First-principles data

DFT (r2SCAN) gives ordered CuSe0.5S0.5 in R3m a formation energy per atom of -0.14 eV/atom.

DFT (r2SCAN) gives Ga3KO5 in P212121 a formation energy per atom of -2.05 eV/atom.

DFT (r2SCAN) gives Nb7TiN12 in Pmm2 a net magnetization of 0.00 μB per atom.

r²SCAN+rVV10 predicts that the Ag2LiSbS4(001) surface in I-4 has a surface energy per unit area of 0.45 J m⁻².

r²SCAN0 predicts that Ca8Ba7GeO16 in Pmn21 has a ρ of 4.80 g/cm^3 and an E_compound − E_competing phases of 108 meV per atom.

DFT (r2SCAN) predicts that the Ga2Sr5Ge(112) surface in I4/mcm has a surface energy per unit area of 0.50 J m⁻².

a hybrid's calculation of manganese's light (HSE06 ΔSCF on r²SCAN+U's structure, scaled to measurement) gives Ga2CdCaBaGeO8 in Pc an E_em(Mn²⁺) of 2.23 eV.

DFT (PBEsol) gives the (001) surface of Ba3Sr4Ge13 in P21/m a surface energy per unit area of 0.28 J m⁻².

DFT (r2SCAN) gives the Fe2MnB(111) surface in Pnma a WF of 3.98 eV.

QSGW predicts that titanium disulphide (TiS2) in R-3m has an E_g^dir (QSGW) of 0.93 eV.

HSE06+D3 predicts that GaInSeS2 in R-3m has a theoretical band gap of 2.04 eV.

DFT (r2SCAN) predicts that the (010) facet of iron monoboride (FeB) in Cmcm has a surface energy per unit area of 2.42 J m⁻².